Computed values

According to PET-MAD-S 1.6 (machine-learned potential), Lu in P63/mmc has a volume of 28 Å³/atom. In the lab, it shows a volume of 29.69 Å³/atom (diffraction).